formula; symmetry; functional; volume per atom [Å^3/atom]; experiment
O3SrV; P2_1/m, no. 11; r2SCAN+D3(BJ)-ATM; 15; O3SrV (Pm-3m): volume = 11.32 Å³/atom (diffraction)
Mo5Ta3; Im-3m, no. 229; r2SCAN+SOC; 16; -